Calculations on HgTe₅ in P3₂21 with r2SCAN+rVV10 yield a density of 6.99 g/cm³, an energy above competing phases of 10 meV/atom and a cohesive energy of 2.25 eV/atom.
Calculations on GaS (gallium(II) sulfide) in R3m with HSE06+D3 yield a computed least direct gap of 2.71 eV, a computed band gap with spin-orbit coupling of 2.18 eV, a density of 4.06 g/cm³ and an energy above competing phases of -86 meV/atom. Experimentally, GaS (3-layer polytype, R3m) has a band gap of 2.53 eV (nanostructure, optical). Experimentally, GaS (P63/mmc) has a smallest direct gap of 2.83 eV (single crystal, 298 K, peak position, possibly excitonic, reflection peak). Experimentally, GaS (hexagonal, P63/mmc) has a density of 3.75 g/cm³.